Calculated properties

We ran PBE on CrAgCs$_2$Cl$_6$ in P$\bar{3}$m1 (under uniaxial strain of +2% in the [11$\bar{2}$0] direction) and found that its net moment is 0.30 μB/atom. When K4NCl in P-6m2 is calculated with rev-vdW-DF2, the density is 2.098 g/cm³, the mean distance to the nearest neighbour is 2.982 Å, the lattice constant a is 5.035 Å, the lattice constant c is 7.421 Å and the mean distance from the K site to its first shell of neighbours is 3.166 Å. We ran r²SCAN on Ru$_9$MoNb$_2$ in P4/mmm ((110)-plane biaxial strain: -1.5%) and found that its strain normal to the (110) plane is 1.028 %. We ran LDA on NiCoFe$_2$ in P4/mmm ((001)-plane biaxial strain: +1%) and found that its density of states within about 0.2 eV of the Fermi level is 1.299 states/eV per atom, its spin polarisation near the Fermi level is -76.56 % and its largest spin moment on one atom is 2.639 μB. Measurements on CoSi (FeSi type, P213) find a formation enthalpy of -24 kcal/mol. When CoSi in P4/mmm is calculated with WC (remark: doubtful: it includes the strain energy of another functional's geometry), the energy of formation is -0.49 eV/atom. We ran PBEsol on Ta$_4$HfC$_5$ in R$\bar{3}$m and found that its energy of formation is -0.77 eV/atom. When TiZr$_2$N$_3$ in P2/m is calculated with PBE, the density of states within about 0.4 eV of the Fermi level is 0.402 states/eV per atom. When Nb$_2$TaHfC$_4$ in C2/m ((001)-plane biaxial strain: -3%) is calculated with MACE-MPA-0 (machine-learned potential), the volume is 11.1 Å³/atom. When an isolated sheet of SbInSe$_2$Te is calculated with PBEsol (remark: doubtful), the ionization energy is 5.06 eV. Experiment gives CoFeMnGe (F-43m) a saturation moment per atom of 1.02 μB (polycrystal, 5 K, saturation magnetisation). When quaternary Heusler CoFeMnGe is calculated with optB88-vdW, the net moment is 1.00 μB/atom. When Si$_2$CGe in Cm (under uniaxial strain of +1.2% in the [100] direction) is calculated with LDA, the theoretical band gap is 0.00 eV. When Pb$_3$Sn$_3$Si$_2$ in P3m1 is calculated with PBE, the volume is 34.4 Å³/atom. When unstrained AlSb (F-43m) is measured, the refractive index is 3.2 (optical region). When unstrained AlSb (cubic, F-43m) is measured, the electronic permittivity is 9.88. We ran PBE on wurtzite AlSb in P63mc (+1% biaxial strain in the (11-20) plane) (remark: doubtful) and found that its mean electronic relative permittivity is 11.98 and its long-wavelength refractive index (mean over directions) is 3.461. We ran WC on Ag2CuSn in P21/m and found that its density of states within about 0.2 eV of the Fermi level is 0.257 states/eV per atom. We ran r2SCAN+D3(BJ) on SnCdO$_2$ in P4/nmm (P = 1 GPa) and found that its hole mass (harmonic mean over directions) is 0.615 m_e. When defect chalcopyrite In$_2$ZnSe$_4$ (+2% (001) biaxial strain, out-of-plane dimension fixed) is calculated with PBEsol, the energy relative to the unstrained cell is 4.765 meV/atom and the mean in-plane stress, positive in tension is 1.370 GPa. We ran PBE on BiAsSe$_2$Te in R3m and found that its mean electron mass is 0.12 m_e. When AlBO$_3$ in R$\bar{3}$c (at the lattice parameters of GaBO$_3$) is calculated with PBEsol, the mean distance to the nearest neighbour is 1.517 Å and the mean distance from the Al site to its 6 nearest neighbours is 1.988 Å. When Hf$_2$CO in R$\bar{3}$m is calculated with PBE, the volume is 12.2 Å³/atom. When PdAu6CuIn2 in P3m1 is calculated with PBE (remark: doubtful), the density of states within about 0.2 eV of the Fermi level is 0.351 states/eV per atom. We ran PET-OMat-S (machine-learned potential) on BAlAsN in P3m1 and found that its lowest optical phonon at the zone centre (negative if imaginary) is 137.9 cm⁻¹. When W$_2$NbCN$_2$ in P$\bar{6}$m2 (under uniaxial strain of +1.2% in the [0001] direction) is calculated with LDA, the mean transverse strain is -0.275 %. When an isolated sheet of WTaS$_4$ (uniaxial ΔL/L$_0$ = -1.5% along the in-plane direction orthogonal to a shortest lattice vector) is calculated with MACE-MPA-0 (machine-learned potential), the energy relative to the unstrained cell is 2.372 meV/atom and the uniaxial stress, positive in tension is -1.633 N/m. When PbCsICl$_2$ in P4/mmm is calculated with PBE, the energy of formation is -1.41 eV/atom.